Computed values

Na₂CuBr₄ (Cmmm, No. 65) by r2SCAN → net magnetic moment 0.14 μB/atom
ZnInGaSe₃Te (P1, No. 1), +1.2% axial strain in the [100] direction by PBEsol+D3 → calculated smallest direct gap 1.010 eV
alpha-tantalum hemicarbide, biaxially strained by -4.5% in the (101̄0) plane by HSEsol → density of states within about 0.2 eV of the Fermi level 0.133 states/eV per atom
WGaCl₆ (F4̄3m, No. 216) by PET-MAD-S 1.6 (machine-learned potential) → formation energy -0.94 eV/atom
2H-YCuO₂ by LDA (VWN) → calculated smallest direct gap 2.644 eV
AsSeBr (P6₃mc, No. 186) by DD-r2SCANH → calculated band gap 1.71 eV
NiTi austenite by LDA → bulk modulus 191 GPa; vs experimental value: bulk modulus 140 GPa (B2)
C₁₁H₁₃ClN₂O (P1̄, No. 2), +1.5% uniaxial deformation along [100], cell otherwise fixed by B3PW91 → calculated smallest direct gap 4.591 eV
BiSb7O12 (P1) by DD-RSH-CAM → calculated smallest direct gap 3.672 eV
CoPt₃Al₁₂ (P4/mmm, No. 123) by EAM (force field) → bulk modulus 134 GPa
BaCr₃O₄ (Cmmm, No. 65), same cell size and shape as BaMn₃O₄ by PBEsol+DMFT → largest lasting moment of a d shell in the paramagnet 3.841 μB, largest instantaneous moment of a d shell 3.908 μB
SnPt₂S₄Se₂ (P3m1, No. 156), biaxially strained by +0.75% in the (0001) plane by rev-vdW-DF2 → volume 20.7 Å³/atom
Ti₂TaMo₅ (I4/mmm, No. 139) by MACE-MPA-0 (machine-learned potential) → volume 16.1 Å³/atom
UCoGa5 (P4/mmm), +1% biaxial strain in the (001) plane by LDA → volume 16.2 Å³/atom; vs experimental value: unstrained UCoGa5 (P4/mmm): volume 17.24 Å³/atom (diffraction)
niobium tetrafluoride (NbF₄) (I4/mmm, No. 139), biaxially strained by +1% in the (001) plane by r2SCAN+D3(BJ) → lattice constant a 4.115 Å, lattice constant c 7.910 Å, density 4.187 g/cm³, mean distance to the nearest neighbour 1.946 Å, shortest distance from Nb to its first shell of neighbours 1.871 Å, longest distance from Nb to its first shell of neighbours 2.058 Å; vs experimental value: unstrained NbF4 (I4/mmm): density 4.01 g/cm³ (powder, directly observed density); unstrained NbF4 (tetragonal SnF4 type, I4/mmm): a = 4.08, c = 8.16 Å (X-ray diffraction)
ZrAu₃S₄ (P4̄3m, No. 215) by PBEsol → lowest optical phonon at the zone centre (negative if imaginary) 17.15 cm⁻¹